Task: estimate the PBEsol result for a slab cut parallel to the (010) plane of BiScS$_{2}$ (t$_{film}$ ≈ 7 Å, surface ∥ parent {11-20}_hex) (remark: doubtful).
Answer: work function 4.1 eV

Task: estimate the MACE-MPA-0 (machine-learned potential) result for InTi$_{2}$S (R$\bar{3}$m, no. 166).
Answer: energy of formation -0.8 eV/atom

Task: estimate the optB88-vdW result for a neutral missing Se atom (site 4 of 6) in MoZrPdSe$_{6}$ (Cm, no. 8) (27-atom host supercell, chemical potentials taken from the elemental phases) (remark: doubtful: it includes the strain energy of another functional's geometry).
Answer: defect formation energy 1.3 eV

Q: What does LDA (VWN) give for a slab cut parallel to the (0001) plane of Cu$_{4}$Co (t$_{film}$ ≈ 10 Å, surface ∥ parent {111}_cubic, outermost Cu → Ag)?
A: The net moment is 0.3 μB/atom.

Q: What does HISS give for AgPd$_{2}$Sc$_{2}$(100) (P4/mbm, no. 127) (film 14.7 angstroms in thickness)?
A: The work function is 3.4 eV.

Q: What does PBEsol give for IrMnHf$_{2}$(110) (P4/mmm, no. 123) (film 11.2 angstroms in thickness)?
A: The surface energy is 2.4 J/m2.

Q: What does HISS give for GaFe$_{4}$Sc (F$\bar{4}$3m, no. 216)?
A: The density of states within about 0.4 eV of the Fermi level is 0.273 states/eV per atom, the spin polarisation near the Fermi level is -13.07 % and the largest spin moment on one atom is 3.035 μB.

Task: estimate the PBEsol result for a (110) film of TaNbCrRu (about 11 Å thick, with V for the outermost Cr).
Answer: work function 4.6 eV

Q: What does HSE06 give for Cr$_{4}$La$_{2}$SiGe$_{3}$C$_{2}$ (I4mm, no. 107)?
A: The density of states within about 0.4 eV of the Fermi level is 0.345 states/eV per atom, the spin polarisation near the Fermi level is 11.35 % and the largest spin moment on one atom is 2.007 μB.

Task: estimate the r2SCAN result for the (001) surface of Sr2Pt2Al3 (C2/m) (19.4 Å film).
Answer: work function 3.3 eV

Q: What does PBEsol give for Bi$_{2}$AlIn(110) (I$\bar{4}$2d, no. 122) (film 9.3 angstroms in thickness)?
A: The surface energy is 0.4 J/m2.

Q: What does r2SCAN give for GaAl$_{3}$Pd$_{10}$Mg$_{2}$ (Amm2, no. 38)?
A: The mean distance from Ga to its 12 nearest neighbours is 2.685 Å.

Q: What does r²SCANh give for a Te atom occupying a Po lattice site in Cs$_{2}$PoCl$_{2}$Br$_{4}$ (I4/mmm, no. 139) (1 of 4 replaced)?
A: The computed widest gap near the Fermi level is 3.244 eV and the computed gap between filled and empty levels is 3.244 eV.

Task: estimate the PBEsol result for cubic EuFe4Sb12 (Im-3) (remark: not the ground state).
Answer: density of states within about 0.4 eV of the Fermi level 1.096 states/eV per atom, spin polarisation near the Fermi level 9.35 % and largest spin moment on one atom 6.762 μB

Task: estimate the HSE06 result for the (101) surface of HfTiSi (P4/nmm) (9.9 Å film).
Answer: work function 3.1 eV

Task: estimate the PBEsol result for Ag$_{4}$Sr$_{2}$Te$_{3}$S (Amm2, no. 38) (remark: doubtful: it relaxed to a cell whose proportions differ from the given one's by over 8%).
Answer: volume 25 Å³/atom

Q: What does PBEsol give for a neutral Pt-on-Sb antisite defect in PtFeHf$_{2}$Sb$_{2}$ (I$\bar{4}$2d, no. 122) (24-atom supercell)?
A: The net spin moment of the cell is 1.067 μB and the largest spin moment on one atom is 1.011 μB.

Q: What does PBEsol give for a Ge atom occupying a Si lattice site in PdScSi (Pnma, no. 62) (1 of 8 replaced)?
A: The density of states within about 0.4 eV of the Fermi level is 0.633 states/eV per atom.

Q: What does HSE06 give for a neutral missing Al atom in AlAu$_{3}$Ba$_{4}$ (Pmm2, no. 25) (32-atom host supercell, chemical potentials taken from the elemental phases) (remark: doubtful: it includes the strain energy of another functional's geometry)?
A: The defect formation energy is 0.3 eV.

Q: What does HSE06 give for a neutral missing In atom (next to 3 Ga, 2 In and 7 Mg) in Ga$_{2}$In$_{3}$Mg$_{4}$ (C2/m, no. 12) (36-atom host supercell, chemical potentials taken from the elemental phases) (remark: doubtful: it includes the strain energy of another functional's geometry)?
A: The defect formation energy is 0.7 eV.

Task: estimate the HSE06 result for PbScBa$_{6}$O$_{2}$ (Fm$\bar{3}$m, no. 225) (remark: doubtful: it includes the strain energy of another functional's geometry).
Answer: energy of mixing from Ba3ScO and Ba3PbO in the Pm-3m structure 67.17 meV/atom

Q: What does HSE06 give for AlIn$_{5}$NP$_{5}$ (Cm, no. 8)?
A: The computed widest gap near the Fermi level is 0.232 eV and the computed gap between filled and empty levels is 0.232 eV.

Q: What does r²SCAN+D3(BJ)-ATM give for a Sn atom occupying a P lattice site (site 4 of 5) in Al$_{2}$In$_{4}$NP$_{5}$ (Pm, no. 6) (1 of 10 replaced) (remark: doubtful: the moment doesn't fit the electron count, so bands are partly filled on this k-mesh)?
A: The net spin moment of the cell is 0.556 μB and the largest spin moment on one atom is 0.108 μB.

Task: estimate the r²SCAN+rVV10 result for the (110) surface of CrTiZrN3 (I4mm) (8.7 Å film).
Answer: net moment 0.5 μB/atom

Task: estimate the HSEsol result for the (010) surface of CuGe2P3 (Cc) (17.0 Å film).
Answer: electron affinity 4.8 eV

Task: estimate the HISS result for a Ta atom occupying a vanadium lattice site in VCuMgO$_{4}$ (Cmcm, no. 63) (1 of 4 replaced).
Answer: computed widest gap near the Fermi level 3.585 eV and computed gap between filled and empty levels 3.585 eV

Task: estimate the evGW@r²SCAN result for tilasite (MgCaAsO$_{4}$F).
Answer: computed widest gap near the Fermi level 8.497 eV and computed gap between filled and empty levels 8.497 eV

Q: What does vdW-DF3-opt2 give for a neutral missing Ca atom (site 2 of 2) in Ga$_{4}$Pt$_{4}$Ca$_{3}$ (I$\bar{4}$2m, no. 121) (33-atom supercell)?
A: The density of states within about 0.4 eV of the Fermi level is 0.403 states/eV per atom.

Task: estimate the HSE06 result for Au$_{3}$Pt (P$\bar{6}$m2, no. 187) (remark: doubtful: it includes the strain energy of another functional's geometry).
Answer: energy of formation 0.0 eV/atom

Experiment gives C (diamond, Fd-3m) a band gap of 5.5 eV.
Q: What does PBEsol give for C (P6/mmm)?
A: The computed band gap is 0.0 eV.

Q: What does r²SCAN+rVV10 give for a Mn atom occupying a Cu lattice site (5-fold site) in Cu$_{3}$MgSr$_{2}$As$_{4}$ (C222, no. 21) (1 of 9 replaced) (remark: doubtful: it includes the strain energy of another functional's geometry)?
A: The substitution energy is -0.1 eV.

Task: estimate the HSE06 result for VLuO$_{3}$ perovskite(001) (film 10.3 angstroms in thickness).
Answer: largest spin moment on one atom 1.632 μB